First-principles data

- Ag5NiSn2 in Pm: DFT-r2SCAN volume 17.7 Å³/atom
- SmLaSb₂Te₂ in P4mm, (100) in-plane biaxial strain of -1.5%: PET-OMat-S (machine-learned potential) volume 29.9 Å³/atom
- Ba3ZrTi2O9 in Cmm2, at 2.5 GPa: PW91 volume 13.7 Å³/atom
- ordered Si₀.₅Sn₀.₅ in P6₃mc: SevenNet-l3i5 (machine-learned potential) volume 28.2 Å³/atom
- PdIn in Pm3̄m: MACE-MPA-0 (machine-learned potential) volume 17.8 Å³/atom
- ScBi₂FeO₆ in R3, (0001) in-plane biaxial strain of +1.5%: DFT-PBEsol (remark: not the ground state) volume 13.2 Å³/atom
- SrMgCuP₂ in P3m1: RPBE volume 21.9 Å³/atom
- 3C-AlN, (001) in-plane biaxial strain of +0.8%: PET-OMAD-S+D3(BJ) (machine-learned potential) volume 10.4 Å³/atom [observed: unstrained AlN (P63mc): volume = 10.43 Å³/atom (diffraction)]
- Li₂CuSb in F4̄3m, (001) in-plane biaxial strain of +1%: revPBE volume 16.6 Å³/atom
- ZrSnO₄ in Cmmm: AM05 volume 12.6 Å³/atom
- trirutile CoTa₂O₆, +0.75% [100] uniaxial strain: MACE-MPA-0 (machine-learned potential) volume 11.8 Å³/atom [observed: unstrained CoTa2O6 (P42/mnm): volume = 11.43 Å³/atom (diffraction)]
- In2Al2BAs5 in Cm: DFT-PBEsol volume 22.7 Å³/atom